Computed values

Sc2Zr5O13 (R3) by DFT-r2SCAN → computed least direct gap 4.42 eV
HgCd2Te3 (Cc, monoclinic) by r2SCAN+rVV10 → computed least direct gap 0.61 eV, computed band gap with spin-orbit coupling 0.35 eV
InNbO4 (Pnc2, orthorhombic) by DFT-r2SCAN → computed least direct gap 3.86 eV
BaCaZnP2 (Cmc21) by r2SCAN+rVV10 → computed least direct gap 0.97 eV
NaInCr2O8·2H2O (C2/m, monoclinic) by DFT-r2SCAN → computed least direct gap 2.95 eV
La2NiSnO6 (P21/c, monoclinic) by r2SCAN+U → computed least direct gap 3.70 eV, computed band gap with spin-orbit coupling 3.69 eV
Mg3Al2N4 (C2/c, monoclinic) by DFT-r2SCAN → computed least direct gap 3.47 eV
BeZnSn2As4 (I-42m) by DFT-r2SCAN → computed least direct gap 0.60 eV, computed band gap with spin-orbit coupling 0.37 eV
BiTaO4 (Pnc2, orthorhombic) by DFT-r2SCAN → computed least direct gap 3.80 eV, computed band gap with spin-orbit coupling 3.19 eV [experiment: BiTaO4 (P-1): band gap = 2.77 eV (powder, UV-visible diffuse reflectance); BiTaO4 (phase not stated): band gap = 2.7 eV]
HgIn2S4 thiospinel by DFT-r2SCAN → computed least direct gap 1.20 eV, computed band gap with spin-orbit coupling 0.93 eV [experiment: smallest direct gap = 1.75 eV (optical reflection), band gap = 2.0 eV (spinel)]
BaCaAl4O8 (Imm2) by DFT-r2SCAN → computed least direct gap 5.67 eV
ThOS (P4/nmm, tetragonal) by DFT-r2SCAN → computed least direct gap 1.53 eV, computed band gap with spin-orbit coupling 1.41 eV [experiment: band gap = 2.22 eV (single crystal, single-crystal optical absorption), optical gap = 2.22 eV (at an unstated temperature, by optical absorption, on a single crystal)]
GaAlSe3 (Cc, monoclinic) by r2SCAN+rVV10 → computed least direct gap 2.01 eV
MoO3 (R3c, rhombohedral) by DFT-r2SCAN → computed least direct gap 2.81 eV [experiment: MoO3 (orthorhombic alpha-MoO3, Pnma): smallest direct gap = 3.2 eV (nanostructure, diffuse reflectance spectroscopy)]
BaNb2O6 (Pmma, orthorhombic) by DFT-r2SCAN → computed least direct gap 2.95 eV [experiment: BaNb2O6 (C2221): band gap = 3.77 eV (powder, diffuse reflectance)]
SrZn(CN2)2 (Cmcm, orthorhombic) by DFT-r2SCAN → computed least direct gap 3.51 eV
Fr2Ti2O5 (C2/m, monoclinic) by r2SCAN+U → computed least direct gap 4.08 eV, computed band gap with spin-orbit coupling 4.05 eV, computed least direct gap with spin-orbit coupling 4.05 eV
Y3RuO7 (Amm2, orthorhombic) by DFT-r2SCAN → computed least direct gap 1.26 eV
La2MgCrO6 (C2/m) by r2SCAN+U → computed least direct gap 0.74 eV
EuHBr (P4/nmm, tetragonal) by DFT-r2SCAN → computed least direct gap 0.71 eV
PrTm3S6 (P21/m) by DFT-r2SCAN (remark: 4f levels left out) → computed least direct gap 1.31 eV
Ba2Cu(AsO4)2 (C2/m, monoclinic) by DFT-r2SCAN → computed least direct gap 1.94 eV
BaBe(PO4)F (Cc, monoclinic) by DFT-r2SCAN → computed least direct gap 7.28 eV
CaCoSi2O6 pyroxene by r2SCAN+U → computed least direct gap 3.67 eV